Computed values

We ran PET-OMat-S+D3(BJ) (machine-learned potential) on rhombohedral indium monoselenide (+2.4% isotropic strain within the (0001) plane) and found that its lowest Γ-point phonon frequency excluding acoustic modes (imaginary reported as negative) is 41.34 cm-1.
We ran PBEsol on Al5As3Sb2 [Imm2, No. 44] and found that its electron band mass is 0.33 m₀.
When gadolinium pyrosilicate (Gd2Si2O7) [C2/m, No. 12] (under an applied pressure of 5 GPa) is calculated with r2SCAN, the largest single-site spin moment (m_max) is 6.912 μB.
When SrZrP2O8 [C2/m, No. 12] is calculated with TM, the formation energy is -2.89 eV/atom.
We ran LDA on LaNi2Al3 [P6/mmm, No. 191] and found that its atomic volume is 16.1 Å3/atom. Measurements on LaNi2Al3 (Cmcm) find a volume of 17.06 Å³/atom (diffraction).
We ran PBEsol on NiCu4 [I4/m, No. 87] (+1.2% isotropic strain within the (001) plane) (remark: without LO-TO splitting) and found that its highest Γ-point phonon frequency is 244 cm-1.
We ran PET-OMat-S (machine-learned potential) on Cu3InSb2 [I4/mmm] and found that its lowest Γ-point phonon frequency excluding acoustic modes (imaginary reported as negative) is -52.43 cm-1.
When Cr3N2 [R-3m, No. 166] is calculated with r2SCAN+rVV10, the average DOS within approximately ±0.2 eV of the Fermi level is 0.691 states/eV per atom.
When Zr3Si5 [P-62m, No. 189] is calculated with vdW-DF-C09, the atomic volume is 16.7 Å3/atom.
We ran rev-vdW-DF2 on BaAu2SnTe4 [I222] and found that its calculated band gap is 0.00 eV.
We ran r2SCAN on CdMgSSe [Cm, No. 8] and found that its lowest Γ-point phonon frequency excluding acoustic modes (imaginary reported as negative) is 38.45 cm-1, its mean clamped-ion dielectric constant is 4.852 and its direction-averaged n(0) is 2.203.
We ran HSE06 on Ti2AlC [R3m, No. 160] and found that its atomic volume is 13.7 Å3/atom.
We ran r2SCAN on Ti2NbC [C2/m] and found that its average DOS within approximately ±0.2 eV of the Fermi level is 0.824 states/eV per atom, its mean carrier speed at the Fermi energy is 3.079 10⁵ m/s, its orientationally averaged unscreened plasma frequency is 4.208 eV and its mean ρ_0 × λ over crystal directions is 10.46 10⁻¹⁶ Ω m².
When Ba2Rh [P63mc, No. 186] is calculated with PET-OMat-S (machine-learned potential), the C11 is 29.04 GPa, the C12 is 10.06 GPa, the C13 is 7.11 GPa, the C33 is -2.93 GPa and the C44 is 3.68 GPa.
We ran MACE-MPA-0 (machine-learned potential) on Be2Zn2STe3 [P-4m2, No. 115] and found that its formation energy is -0.47 eV/atom.
When Hg5S2Se2Te [R3m, No. 160] is calculated with HSE06, the calculated band gap is 0.00 eV.
We ran AM05 on Ge3Si [R3m, No. 160] (+2% isotropic strain within the (0001) plane) and found that its elastic strain energy is 9.344 meV/atom and its direction-averaged in-plane stress σ_ip (positive for tension) is 3.225 GPa.
We ran PBEsol on MgNi2Ga [P4/mmm] and found that its lowest Γ-point phonon frequency excluding acoustic modes (imaginary reported as negative) is 142.9 cm-1.
When CsLiCdO2 [C2/m, No. 12] is calculated with rVV10, the calculated band gap is 1.67 eV.
When GaIn2BP4 [Amm2, No. 38] is calculated with r2SCAN, the formation energy is -0.18 eV/atom.
We ran HISS on Ta3Rh5 [Cmmm, No. 65] and found that its calculated band gap is 0.00 eV.
When Li2InAsS4 [I-42m, No. 121] is calculated with PET-MAD-S 1.6 (machine-learned potential), the C44 is 12.15 GPa, the Poisson's ratio ν_H in the Hill approximation is 0.308, the longitudinal wave velocity of the polycrystalline aggregate is 3.937 km/s, the S-wave velocity of the polycrystalline material is 2.076 km/s and the Debye temperature Θ_D from the average sound velocity is 246.6 K.
We ran r2SCAN+rVV10 on V2Se [P4/nmm, No. 129] (with the lattice vectors of Ta2Se) and found that its calculated band gap is 0.00 eV.
We ran r2SCAN+D3(BJ)-ATM on rutile titanium dioxide (+5.4% shear, axes [110] and [001]) (remark: without LO-TO splitting) and found that its highest Γ-point phonon frequency is 819 cm-1. Experimentally, unstrained TiO2 (rutile, P42/mnm) has a highest zone-centre phonon of 826 cm⁻¹ (Raman).